DFT results

formula & space group & system & theory & remark & result & experiment \\
\hline
tetragonal tungsten bronze K0.6Li0.4NbO3 & P4/mbm, no. 127 & - & DFT-PBEsol & - & mean electron mass 0.49 m_e & - \\
Ta5V3 & P4/mmm, no. 123 & - & DFT (LDA) & - & density of states within about 0.2 eV of the Fermi level 1.613 states/eV per atom & - \\
delafossite LaCuO2 & R-3m, no. 166 & (11-20) in-plane biaxial strain of -1.5% & DFT-r2SCAN & doubtful & hole mass (harmonic mean over directions) 1.952 m_e & - \\
NbCo3NiAg & Cm, no. 8 & Cm ordered phase, 33% dissimilar pairs & DFT-r2SCAN & - & density of states within about 0.4 eV of the Fermi level 0.896 states/eV per atom; spin polarisation near the Fermi level -42.45 %; largest spin moment on one atom 1.797 μB & - \\
Al6NP4As & P3m1, no. 156 & - & BEEF-vdW & - & volume 19.5 Å³/atom & - \\
C9H11ClN2O & P-1, no. 2 & at 0.5 GPa & SCAN+rVV10 & doubtful & mean electron mass 4.99 m_e & - \\
PtNi3S6 & R3, no. 146 & - & DFT-PBEsol & - & volume 15.0 Å³/atom & - \\
C8H6N2O2Te4 & P-1, no. 2 & (010) in-plane biaxial strain of -1% & rVV10 & - & calculated band gap 0.00 eV & - \\
Zr3NiGe2Si2 & Pmm2, no. 25 & - & DFT-r2SCAN & - & energy of formation -0.50 eV/atom & - \\
AgSnGe2Te4 & P2/m, no. 10 & - & TM & - & calculated band gap 0.00 eV & - \\
FeCoSe3 & Cmc2_1, no. 36 & - & MS-B86bl & - & density of states within about 0.2 eV of the Fermi level 0.343 states/eV per atom & - \\
ordered Sr5N2Se0.5S1.5 & P1, no. 1 & (010) in-plane biaxial strain of -2% & DFT-PBEsol & - & hole mass (harmonic mean over directions) 1.668 m_e; energy relative to the unstrained cell 6.642 meV/atom; mean in-plane stress, positive in tension -2.204 GPa & - \\
CaB2S4 & I4/m, no. 87 & - & PET-MAD-S 1.6 (machine-learned potential) & without LO-TO splitting & top optical phonon 811 cm-1 & - \\
Mo2C & Pbcn & +1.5% biaxial strain in the (100) plane & DFT-r2SCAN & - & lattice constant a 4.655 Å; lattice constant b 6.149 Å; lattice constant c 5.288 Å; density 8.948 g/cm³; mean distance to the nearest neighbour 2.103 Å; shortest distance from C to its first shell of neighbours 2.103 Å & Mo2C (Pbcn): a = 4.737, b = 6.032, c = 5.202 Å (powder XRD, on the paper's own axes); unstrained Mo2C (orthorhombic, Pbcn): density 9.18 g/cm³ (298 K) \\
Pb3Be2S5 & C2/m, no. 12 & - & DFT-r2SCAN & - & mean electron mass 0.27 m_e & - \\
Ca3BeGe6 & Pm, no. 6 & - & DFT-r2SCAN & - & density of states within about 0.2 eV of the Fermi level 0.294 states/eV per atom & - \\
Sr2PtCoSi2 & P-4m2, no. 115 & (001) in-plane biaxial strain of -0.8% & OFR2 & - & density of states within about 0.2 eV of the Fermi level 0.408 states/eV per atom; energy relative to the unstrained cell 1.212 meV/atom; mean in-plane stress, positive in tension -1.046 GPa & - \\
LuTaSe4 & P2/c, no. 13 & - & MACE-MPA-0 (machine-learned potential) & - & volume 24.4 Å³/atom & - \\
zinc-blende cadmium(II) selenide & F-43m, no. 216 & (110) in-plane biaxial strain of +0.8% & DFT-HSE06 & - & calculated smallest direct gap 1.426 eV; hole mass (harmonic mean over directions) 0.283 m_e; energy relative to the unstrained cell 0.812 meV/atom; mean in-plane stress, positive in tension 0.637 GPa & unstrained CdSe (P63mc): hole mass 0.6 m_e; unstrained CdSe (sphalerite, F-43m): band gap 1.7 eV (300 K, direct) \\
KTlCdHfS4 & I222 & - & DFT-r2SCAN & - & mean electron mass 0.77 m_e & - \\
C6H4F8N2O6 & P-1, no. 2 & - & HSE06+D3 & - & calculated smallest direct gap 6.383 eV & - \\
InGaAl5N7 & R3m, no. 160 & - & PET-OMAD-S (machine-learned potential) & without LO-TO splitting & top optical phonon 825 cm-1 & - \\
TaRu7 & Fm-3m, no. 225 & - & mBEEF & - & volume 13.7 Å³/atom & - \\
Mn2FeAl & Fm-3m, no. 225 & - & AM05 & not the ground state & density of states within about 0.2 eV of the Fermi level 1.071 states/eV per atom; mean Fermi velocity 1.325 10⁵ m/s; spin polarisation near the Fermi level 51.24 %; largest spin moment on one atom 2.540 μB & - \\
Ag3CuSe2 & R32, no. 155 & (11-20) in-plane biaxial strain of -1.5%, no out-of-plane cell relaxation & DFT (LDA) & - & density of states within about 0.2 eV of the Fermi level 0.046 states/eV per atom; energy relative to the unstrained cell 5.800 meV/atom; mean in-plane stress, positive in tension -3.313 GPa & - \\
Ag2UO4 & I4/mmm & - & TASK & doubtful & mean electron mass 6.37 m_e & - \\
Cr3NbHf2N6 & P3m1, no. 156 & - & DFT-r2SCAN & - & density of states within about 0.4 eV of the Fermi level 0.242 states/eV per atom; spin polarisation near the Fermi level -18.23 %; largest spin moment on one atom 2.516 μB & - \\
Sc3GaSe3S3 & R3, no. 146 & - & DFT-r2SCAN & - & energy of formation -1.63 eV/atom & - \\
WMo2SnSe8 & P3m1, no. 156 & - & r2SCAN+D3(BJ) & - & energy of formation -0.48 eV/atom & - \\
Ga2AlPAs2 & Imm2 & -1% biaxial strain in the (010) plane & DFT (LDA) & - & energy relative to the unstrained cell 2.287 meV/atom; mean in-plane stress, positive in tension -1.704 GPa & - \\
ordered PbS0.25Se0.5Te0.25 & I-42m, no. 121 & - & PET-OMat-S (machine-learned potential) & - & energy of formation -0.36 eV/atom & - \\
yttrium monosulphide & P6_3/mmc, no. 194 & starting prototype: wurtzite & PET-OMat-S (machine-learned potential) & - & energy of formation -1.79 eV/atom & - \\